Simulation summary

Compound, Space group, System, Functional, Remark, Result, lab value
TaZr3Ti2N6, P-3m1, -, HSE12, -, volume per atom 11 Å3/atom, -
MgScGa2, "P4/mmm, tetragonal", -, GGA-PBEsol, -, lowest q = 0 optical phonon frequency ν_opt (minus sign if imaginary) 115.8 1/cm, -
Ca2Ir, "Fm-3m, cubic", -, GGA-PBEsol, -, N(E) within ~0.2 eV of EF 0.800 states/eV per atom; average Fermi velocity 3.854 10⁵ m/s; G_Hill 21.05 GPa; Hill-averaged Young's modulus 55.67 GPa; C11 107.0 GPa; C12 24.72 GPa, -
TiSeTe, "P3m1, trigonal", -, MS2, -, theoretical energy band gap 0.0 eV, -
ScCoAl5, P4/mmm, -, GGA-PBEsol, -, lowest q = 0 optical phonon frequency ν_opt (minus sign if imaginary) 178.9 1/cm; e-ph resistivity at 300 K (I ∥ ab) 8.886 uOhm cm; phonon-limited electrical resistivity ρc at 300 K 19.70 uOhm cm; dimensionless electron–phonon coupling λel-ph 0.201; electronic MFP λe (T = 300 K) 15.11 nm, -
CuAu-ordered GaAlN2, "P-4m2, tetragonal", external pressure of 2.5 GPa, PBEsol on HSE06 bands + spin-orbit coupling, -, "one-third of the trace of the electron mobility tensor at 300 K 1055 cm²/Vs; electron mobility in the ab plane at 300 K 1144 cm²/Vs; μn (∥ c, T = 300 K) 878.4 cm²/Vs; μh (300 K, directional average) 70.10 cm²/Vs; hole mobility perpendicular to the c axis at 300 K 74.43 cm²/Vs; hole mobility along the c axis at 300 K 61.45 cm²/Vs", "Al0.5Ga0.5N (alloy, P63mc): electron mobility = 74 cm²/(V s) (film, 4.4e+18 carriers per cm³, n-type, Si-In co-doped), electron mobility = 33.6 cm²/(V s) (film, doped, 1.4e+18 carriers per cm³, 295 K, Hall mobility, van der Pauw Hall effect); Al0.5Ga0.5N (alloy, wurtzite, P63mc): hole mobility = 2.7 cm²/(V s) (film, 2.2e+17 carriers per cm³, p-type, Mg-doped, on AlN/sapphire template)"
Ni6HfAl, P-6m2, -, r2SCAN meta-GGA, -, volume per atom 12 Å3/atom, -
MgScPtAg, "F-43m, cubic", -, r2SCAN meta-GGA, without LO-TO splitting, highest optical phonon frequency at Γ 267 1/cm, -